DFT results

compound, symmetry, system, functional, remark, result, measured
2H-MoSSe, P63mc, "neutral Se-site vacancy (V_Se), 24 atoms per supercell", HSE06, -, theoretical largest gap near EF 0.715 eV; theoretical HOMO-LUMO energy gap ΔEHL 0.715 eV, "MoSSe (P3m1): band gap 1.96 eV (film, 1 layer, 13 K, scanning tunnelling spectroscopy)"
ordered SrHf0.25Zr0.25Ti0.5O3, I4/mmm, -, LDA, doubtful: it includes the strain energy of another functional's geometry, ΔEf -3.62 eV atom⁻¹, -
Ru2NiCu, R-3m, "(11-20) surface, 7.8 Å film", PBEsol, -, vacuum work function 4.61 eV, -
ordered In0.5Ga0.5P, Pmn21, "neutral P antisite on the In site (P_In), -2.25% biaxial (001) strain, 32-atom supercell, elemental reference states", PBE, -, defect formation energy 2.01 eV, -
InAs, Imm2, "neutral In-site vacancy (V_In), biaxially strained by +2.25% in the (110) plane, supercell of 32 atoms, arsenic-rich", PET-OMat-S (machine-learned potential), -, defect formation energy 2.80 eV, -
MnSi2, I4/mcm, "(101) surface, 3.6 Å film", PBE, doubtful, surface energy σ 1.62 J/m^2, -
ordered HgS0.5Se0.5(11-20) surface, P3m1, thickness t = 6.4 Å, r2SCAN, -, electron affinity χ 4.53 eV, -
Mo2Cr(110) surface, I4/mmm, thickness t = 4.3 Å, PBEsol, doubtful, surface energy σ 3.12 J/m^2, -
alpha-Ga2O3(0001) surface, R-3c, thickness t = 6.8 Å, PBE, -, electron affinity χ 4.18 eV, Ga2O3 (C2/m): electron affinity 4 eV (approximate)
ordered Cd0.5Zn0.5Te(11-20) surface, R3m, thickness t = 4.5 Å, PBE0@PBE, -, electron affinity χ 2.75 eV, -
SrHBr, P4/nmm, -, r2SCAN, -, ΔEf -1.67 eV atom⁻¹, -
MgTaN2(110) surface, P4/mmm, thickness t = 8.7 Å, r2SCAN, -, electronic DOS in a window of about ±0.2 eV centered on the Fermi energy 0.160 states/eV per atom, -
tiemannite (HgSe), -, "(110) facet, thickness t = 4.4 Å", HSE06, -, ionization potential 5.92 eV, HgSe (F-43m): ionisation energy 5.8 eV (photoelectric threshold)
PtNiSiGe, P4mm, -, PBEsol, -, ΔE_mix vs. P4mm PtNiSi2 and P4mm PtNiGe2 12.52 meV per atom, -
ZrTa4C5, C2/m, -, PET-MAD-S 1.6 (machine-learned potential), -, V/N 11.5 Å^3/atom, -
ordered Ge0.5Si0.5O2, C2221, "neutral Si antisite on the Ge site (Si_Ge), 24-atom supercell, elemental reference states", r2SCAN, doubtful: it includes the strain energy of another functional's geometry, defect formation energy -4.00 eV, -
ordered Zr0.25Ti0.75O2, Cmmm, "neutral Zr-site vacancy (V_Zr), 48-atom supercell, elemental reference states", PBE, doubtful: it includes the strain energy of another functional's geometry, defect formation energy 14.76 eV, -
ordered Hf0.5Zr0.5O2, P-421m, "neutral Zr-site vacancy (V_Zr), 24-atom supercell, elemental reference states", r2SCAN, doubtful: it includes the strain energy of another functional's geometry, defect formation energy 18.11 eV, -
WGeSi, I4mm, "(100) surface, 4.9 Å film", PBE, -, vacuum work function 4.78 eV, -
wurtzite ZnTe, -, -, HSE06, -, theoretical largest gap near EF 2.406 eV; theoretical HOMO-LUMO energy gap ΔEHL 2.406 eV, "ZnTe (P63mc): band gap 2.3 eV (nanostructure, micro-photoluminescence of single nanowires at room temperature)"
hexagonal Na3Sb, P63/mmc, "Cd substitutional on Na (Cd_Na) (9-fold site), site fraction 1/18", PBE, doubtful, net μ_spin per cell 0.008 μ_B; maximum spin magnetic moment on a single atom 0.000 μ_B, -
ordered Ga0.2Al0.8P, I-4, "neutral P-site vacancy (V_P) (next to 4 Al), 30 atoms per supercell", MS2, -, net μ_spin per cell 1 μ_B; maximum spin magnetic moment on a single atom 0.046 μ_B, -
TaMo3S6Se2, Pm, -, GFN1-xTB (tight binding), -, electronic DOS in a window of about ±0.4 eV centered on the Fermi energy 0.302 states/eV per atom, -
ScVSi2, Pmn21, -, PET-OMAD-S (machine-learned potential), -, ΔEf -0.66 eV atom⁻¹, -
Zr2Sn3S5Se5, P3m1, -, PET-OMat-S+D3(BJ) (machine-learned potential), -, ΔEf -0.88 eV atom⁻¹, -
Y4Ge3, I-43d, -, r²SCAN+rVV10, -, electronic DOS in a window of about ±0.4 eV centered on the Fermi energy 0.395 states/eV per atom, -
ordered Ta0.2Nb0.8N, Amm2, "Cl substitutional on N (Cl_N) (site 5 of 5), doped with 10% chlorine", r2SCAN, -, electronic DOS in a window of about ±0.4 eV centered on the Fermi energy 0.226 states/eV per atom, -
Fe2Co3, I4/mmm, -, PBE, -, V/N 11.4 Å^3/atom, -
Sn5S9Se, Cm, -, PBE+D3(BJ), -, a 22.41 Å; b-axis lattice constant 3.687 Å; c lattice constant 8.642 Å; theoretical density 4.656 g cm⁻³; average nearest-neighbor distance 2.586 Å; conventional unit-cell parameter β 106.2 deg, -
ordered InP0.5As0.5, P3m1, -, GLLB-SC, -, theoretical bandgap energy 0.67 eV, -
Zr3TiCo4Sb4, P-43m, -, LAK, -, effective mass of electrons 1.78 m_0, -
BaSr4Al9, R-3m, -, PBE, -, theoretical density 3.350 g cm⁻³; average nearest-neighbor distance 2.995 Å; a 5.908 Å; c lattice constant 35.95 Å; mean bond length at the Sr site for 14-fold coordination 3.499 Å; mean bond length at the Ba site for 14-fold coordination 3.841 Å, -